Calculated properties

formula, space group, case, expt., functional, result
Hf2ZrSe4Te2, P3m1, pressurized to 3 GPa, -, r2SCAN+rVV10, unit-cell parameter a 3.763 Å; c-axis lattice parameter 18.45 Å; theoretical density 7.480 g cm⁻³; mean nearest-neighbour distance 2.700 Å; smallest first-neighbour distance of tellurium 2.856 Å; d_max from Te to its first coordination shell 2.878 Å
H3OBr, R3m, -, "a = 5.058 Å (single crystal, 91 K, hexagonal axes, X-ray diffraction), density 2.497 g/cm³ (single crystal, 91 K, X-ray density, X-ray diffraction)", HSE06+D3, unit-cell parameter a 5.036 Å; theoretical density 2.397 g cm⁻³; mean nearest-neighbour distance 1.224 Å
RhPdO2, R-3m, -, "a = 3.024, c = 18.096 Å (295 K, powder X-ray diffraction)", r2SCAN, unit-cell parameter a 3.035 Å; c-axis lattice parameter 18.10 Å; theoretical density 8.329 g cm⁻³; mean nearest-neighbour distance 2.005 Å; average nearest-neighbor distance around Pd (CN = 2) 1.997 Å
SrInClBr2, P2_1/m, -1.2% equibiaxial strain in (001), -, r2SCAN, unit-cell parameter a 7.629 Å; unit cell dimension b 4.657 Å; c-axis lattice parameter 9.610 Å; theoretical density 3.870 g cm⁻³; mean nearest-neighbour distance 3.043 Å; smallest first-neighbour distance of strontium 2.937 Å
BaIrF6, R-3m, +1.5% biaxial strain in the (11-20) plane, -, r2SCAN, unit-cell parameter a 7.550 Å; c-axis lattice parameter 7.359 Å; theoretical density 6.180 g cm⁻³; mean nearest-neighbour distance 2.046 Å; smallest first-neighbour distance of barium 2.767 Å
LaRhSi3, I4mm, -, "a = 4.269, c = 9.836 Å (BaNiSn3-type tetragonal, 300 K, powder X-ray diffraction)", r2SCAN, unit-cell parameter a 4.273 Å; c-axis lattice parameter 9.861 Å; theoretical density 6.015 g cm⁻³; mean nearest-neighbour distance 2.539 Å
Rb2InBiCl6, R3, -, -, HSE06, unit-cell parameter a 7.932 Å; c-axis lattice parameter 20.04 Å; theoretical density 3.228 g cm⁻³; mean nearest-neighbour distance 2.883 Å; average nearest-neighbor distance for chlorine atoms 2.725 Å
La3Ga2, I4/mmm, -, -, r2SCAN, unit-cell parameter a 3.858 Å; c-axis lattice parameter 19.06 Å; theoretical density 6.509 g cm⁻³; mean nearest-neighbour distance 3.219 Å; smallest first-neighbour distance of lanthanum 3.192 Å; d_max from La to its first coordination shell 4.059 Å